Calculated properties

| Formula | Space group | System | Functional | Remark | Computed band gap [eV] | measured |
|---|---|---|---|---|---|---|
| molybdenum dioxide (MoO₂) | #225 | (110) facet, 8.7 Å film | r²SCAN | - | 0.80 | - |
| Fr₂RbNbTe₄(100) surface | #121 | 13.8 Å film | HSEsol | doubtful: the cells may differ in a second way, such as a distortion that only some of them made, so their differences needn't come from the stated change | 1.76 | - |
| alpha-cesium perrhenate(001) surface | #141 | 14.7 Å film | HSE06@PBE | - | 5.85 | - |
| CuCl₄ | #12 | - | rev-vdW-DF2 | doubtful: the gap is so narrow that the bands may be crossed or inverted | 0.11 | - |
| Sc₅HfN₄(100) surface | #12 | 13.4 Å film | SG4 | - | 0.00 | - |
| InGaP₂(010) surface | #8 | 6.0 Å film | r²SCAN | - | 0.81 | bulk Ga0.5In0.5P (alloy, F-43m): band gap = 1.98 eV |
| Hf₄NbC₅(100) surface | #87 | 10.8 Å film | r²SCAN | - | 0.00 | - |
| TiPt₂(010) surface | #71 | 11.3 Å film | HSE06 | - | 0.00 | - |
| MnFeB₈ | #10 | - | v2-sregTM | - | 0.00 | - |
| titanium arsenide (TiAs) | #198 | (001) facet, 7.5 Å film | r2SCAN+SOC | - | 0.00 | bulk TiAs (P63/mmc): band gap = 0 eV (metallic, no gap) |
| Mg₄PdZn₂ | - | (0001)-cut slab, about 7 Å thick (on the ordered crystal's own axes), with Li for the outermost Mg | HSE06 | - | 0.00 | - |
| eta-AuSn₄(100) surface | #68 | 9.8 Å film | PBEsol | - | 0.00 | - |